First-principles data

rev-vdW-DF2 run on NiFeSe2 in P-4m2 (remark: not the ground state) finished: volume = 17.9 Å³ per atom
MACE-MPA-0 (machine-learned potential) run on PrFe2Ge2 in I4/mmm (remark: doubtful: it relaxed to a cell whose proportions differ from the given one's by over 8%) finished: volume = 17.1 Å³ per atom; vs lab value: volume 17.33 Å³/atom (diffraction)